{"formula": "IrNi3", "sg": "Pmm2", "xc": "MACE-MPA-0 (machine-learned potential)", "remark": "without LO-TO splitting", "highest zone-center phonon [cm⁻¹]": 248}
{"formula": "CsCl-type MgAg", "case": "ε_[110] = +3%, uniaxial", "xc": "DFT-LDA", "lowest optical phonon at the zone centre (negative if imaginary) [cm⁻¹]": 200.7}
{"formula": "CuPt-ordered GaAlAs2", "case": "ε_[0001] = -1.5%, uniaxial", "xc": "r²SCAN", "remark": "without LO-TO splitting", "highest zone-center phonon [cm⁻¹]": 372}
{"formula": "SnP5", "case": "sheet", "xc": "DFT-LDA", "density of states within about 0.2 eV of the Fermi level [states/eV per atom]": 0.374}
{"formula": "MnFeP2", "sg": "Cc", "xc": "GGA-PBEsol", "volume [Å³ per atom]": 11.2}
{"formula": "lanthanum aluminate", "sg": "Imma", "case": "under 2 GPa", "measured": "LaAlO3 (rhombohedral perovskite, R-3c) at ambient pressure: band gap = 5.5 eV (single crystal, 300 K, VUV optical absorption)", "xc": "GGA-PBEsol", "calculated band gap [eV]": 3.72}
{"formula": "Fe2Ni5", "sg": "R-3m", "case": "(11-20) in-plane biaxial strain of +0.75%", "xc": "EAM (force field)", "energy relative to the unstrained cell [meV/atom]": 1.432, "mean in-plane stress, positive in tension [GPa]": 2.750}
{"formula": "Na2Hf3Cl8", "sg": "R3m", "case": "(11-20) in-plane biaxial strain of +4.5%", "xc": "PBE0@PBE", "calculated band gap [eV]": 1.51}
{"formula": "BiSb3SeTe5", "sg": "R3m", "xc": "r²SCAN+D3(BJ)-ATM", "remark": "doubtful: it includes the strain energy of another functional's geometry", "formation energy [eV per atom]": -0.17}
{"formula": "spinel magnesium indium selenide", "xc": "PW91", "remark": "doubtful: it includes the strain energy of another functional's geometry", "formation energy [eV per atom]": -0.77}
{"formula": "Sc2CoSiP4", "sg": "P-6m2", "xc": "GGA-PBEsol", "density [g/cm³]": 3.197, "mean distance to the nearest neighbour [Å]": 2.335, "lattice constant a [Å]": 3.822, "lattice constant c [Å]": 12.35, "mean distance from the P site to its first shell of neighbours [Å]": 2.370}
{"formula": "ZrSi5N8", "sg": "Pm", "case": "under biaxial strain of +3% in the (010) plane, other dimensions fixed", "xc": "HSE06@PBE", "calculated band gap [eV]": 3.53}